| compound | system | method | remark | highest zone-center phonon [cm-1] | experimental value |
|---|---|---|---|---|---|
| hexagonal GaN | +1% biaxial strain in the (0001) plane | PBEsol | without LO-TO splitting | 669 | unstrained GaN (P63mc): highest zone-centre phonon 692 cm⁻¹ (300 K, inelastic x-ray scattering) |